{"compound": "NiAs-type PtSn", "space_group": "P63/mmc", "method": "DFT (PBEsol)", "density of states within about 0.2 eV of the Fermi energy [states/eV per atom]": 0.366, "average Fermi velocity [10⁵ m/s]": 9.672}
{"compound": "(100) Ir2B3 surface", "space_group": "C2/m", "system": "slab thickness = 15.7 Å", "method": "DFT (r2SCAN)", "density of states within about 0.2 eV of the Fermi energy [states/eV per atom]": 0.244}
{"compound": "W", "system": "(110) film, about 11 Å thick", "method": "WC", "density of states within about 0.2 eV of the Fermi energy [states/eV per atom]": 0.726}
{"compound": "Sr2CuO2I2", "space_group": "I4/mmm", "system": "sheet, 2 layers", "method": "PBE+D3", "remark": "doubtful", "density of states within about 0.2 eV of the Fermi energy [states/eV per atom]": 0.141}
{"compound": "ordered TiGa0.5Al0.5", "space_group": "Pmmm", "method": "DFT (LDA)", "density of states within about 0.2 eV of the Fermi energy [states/eV per atom]": 0.859, "average Fermi velocity [10⁵ m/s]": 3.144}
{"compound": "PtNi4", "space_group": "C2/m", "method": "RPBE", "density of states within about 0.2 eV of the Fermi energy [states/eV per atom]": 1.524, "electron spin polarization in an energy window around EF [%]": -76.97, "highest spin magnetic moment among all atomic sites [μB]": 0.679}
{"compound": "(001) orthorhombic NiGe surface", "space_group": "Pnma", "system": "slab thickness = 5.7 Å", "method": "DFT (PBEsol)", "density of states within about 0.2 eV of the Fermi energy [states/eV per atom]": 0.519}
{"compound": "VNbC2", "space_group": "P-6m2", "system": "(11-20) surface, 7.3 Å film", "method": "DFT (r2SCAN)", "density of states within about 0.2 eV of the Fermi energy [states/eV per atom]": 0.391}
{"compound": "(11-20) TaCu surface", "space_group": "P-6m2", "system": "slab thickness = 8.4 Å", "method": "DFT (PBE)", "density of states within about 0.2 eV of the Fermi energy [states/eV per atom]": 0.962}
{"compound": "ZrSeTe", "space_group": "P3m1", "system": "sheet, number of layers: 1", "method": "PBE+D3(BJ)", "density of states within about 0.2 eV of the Fermi energy [states/eV per atom]": 0.268}
{"compound": "Ge2P2Te", "space_group": "P-3m1", "system": "sheet, number of layers: 1", "method": "optB88-vdW", "density of states within about 0.2 eV of the Fermi energy [states/eV per atom]": 0.394}
{"compound": "(001) Mn2Fe3 surface", "space_group": "C2/m", "system": "slab thickness = 13.3 Å", "method": "DFT (PBEsol)", "density of states within about 0.2 eV of the Fermi energy [states/eV per atom]": 1.147, "electron spin polarization in an energy window around EF [%]": 33.74, "highest spin magnetic moment among all atomic sites [μB]": 3.279}
{"compound": "(100) LuNi2B2C surface", "space_group": "I4/mmm", "system": "slab thickness = 3.4 Å", "method": "DFT (PBEsol)", "density of states within about 0.2 eV of the Fermi energy [states/eV per atom]": 0.510}
{"compound": "(100) TiSi2-type TiGe2 surface", "system": "slab thickness = 7.5 Å", "method": "DFT (PBEsol)", "density of states within about 0.2 eV of the Fermi energy [states/eV per atom]": 0.837}
{"compound": "awaruite (Ni3Fe)", "method": "DFT (PBE)", "density of states within about 0.2 eV of the Fermi energy [states/eV per atom]": 0.727, "average Fermi velocity [10⁵ m/s]": 3.348, "electron spin polarization in an energy window around EF [%]": -59.65, "highest spin magnetic moment among all atomic sites [μB]": 2.940, "experimental value": "ordered moment = 2.97 μB (for Fe, neutron diffraction)"}
{"compound": "(110) CoRu surface", "space_group": "P4/mmm", "system": "slab thickness = 7.2 Å", "method": "r2SCAN+rVV10", "density of states within about 0.2 eV of the Fermi energy [states/eV per atom]": 1.214, "electron spin polarization in an energy window around EF [%]": -4.59}
{"compound": "(10-10) YAuSn surface", "space_group": "P63mc", "system": "slab thickness = 12.2 Å", "method": "DFT (PBE)", "density of states within about 0.2 eV of the Fermi energy [states/eV per atom]": 0.474}
{"compound": "MoRuN2", "space_group": "P63/mmc", "method": "DFT (PBEsol)", "density of states within about 0.2 eV of the Fermi energy [states/eV per atom]": 0.711}
{"compound": "TaW2", "space_group": "Fmmm", "method": "DFT (PBE)", "density of states within about 0.2 eV of the Fermi energy [states/eV per atom]": 0.442, "average Fermi velocity [10⁵ m/s]": 7.813}
{"compound": "(010) TaW surface", "space_group": "Cmmm", "system": "slab thickness = 11.6 Å", "method": "DFT (PBE)", "density of states within about 0.2 eV of the Fermi energy [states/eV per atom]": 0.808}
{"compound": "Fe", "system": "(111) film, ca. 12 Å thick, outermost iron exchanged for molybdenum", "method": "DFT (PBEsol)", "remark": "doubtful", "density of states within about 0.2 eV of the Fermi energy [states/eV per atom]": 0.834, "electron spin polarization in an energy window around EF [%]": 14.68, "highest spin magnetic moment among all atomic sites [μB]": 2.353}
{"compound": "eta2-AlCu", "method": "DFT (r2SCAN)", "density of states within about 0.2 eV of the Fermi energy [states/eV per atom]": 0.193}
{"compound": "WRuO4", "space_group": "Cmmm", "method": "DFT (r2SCAN)", "density of states within about 0.2 eV of the Fermi energy [states/eV per atom]": 0.386}
{"compound": "AgCu2Sn", "space_group": "P21/m", "method": "DFT (r2SCAN)", "density of states within about 0.2 eV of the Fermi energy [states/eV per atom]": 0.242}